DFT results

Crystal  Space group  System  Functional  Remark  Result  experiment
L12 Ni3Ga  -  -  PBE  -  mean atomic volume 12 Å³/atom  -
monoclinic Zr4VCr2N7 (zirconium vanadium chromium nitride)  C2/m, #12  -  r2SCAN  -  electronic density of states near the Fermi level (within about 0.4 eV) 0.289 states/eV per atom; spin polarisation near the Fermi level 19.28 %; largest on-site spin moment 2.514 μB  -
wurtzite gallium arsenide  -  ε_[0001] = +1.5%, uniaxial  GFN1-xTB (tight binding)  without LO-TO splitting  highest phonon wavenumber at q = 0 (without LO–TO splitting) 215 1/cm  GaAs (P63mc): highest zone-centre phonon = 267 cm⁻¹ (nanostructure, Raman scattering at room temperature)
CsRb3H4  Pm-3m  +1.5% uniaxial strain along [110]  PBEsol  -  volumetric mass density 2.952 g/cm3; mean nearest-neighbour (NN) spacing 3.012 Å; minimum distance from Rb to its nearest neighbors 3.012 Å; d_max from Rb to its first coordination shell 3.031 Å; average Poisson strain -0.351 %  -
monoclinic ThHf2O6 (thorium hafnium oxide)  C2/m, #12  -  r2SCAN  doubtful  CBM effective mass 2.33 m_0  -
tetragonal Ce2 O2 Sb1  I4/mmm, #139  with the lattice vectors of Ce2BiO2  PBEsol  doubtful  electronic density of states near the Fermi level (within about 0.2 eV) 1.944 states/eV per atom  -
B2 YZn  Pm-3m, #221  -  PET-OMat-S (machine-learned potential)  without LO-TO splitting  highest phonon wavenumber at q = 0 (without LO–TO splitting) 137 1/cm  -
HfZr2TiN4  P2/m  +1.2% biaxial strain in the (001) plane  r2SCAN  -  mean atomic volume 11 Å³/atom  -
Mg3Al  Pm-3m  -  PBE+U  -  mean atomic volume 21 Å³/atom  -
orthorhombic ordered Mg0.5Zn0.5O  Pmmn, #59  ε_[001] = +2.4%, uniaxial  r2SCAN  -  mean atomic volume 10 Å³/atom  -
hexagonal ordered In0.5Ga0.5S  P63mc, #186  -  r²SCAN+rVV10  doubtful: it includes the strain energy of another functional's geometry  enthalpy of formation -0.7 eV atom⁻¹  -
L10 NiZn  -  -  LDA  -  electronic density of states near the Fermi level (within about 0.2 eV) 0.284 states/eV per atom; Fermi velocity averaged over the Fermi surface 7.682 10⁵ m/s  -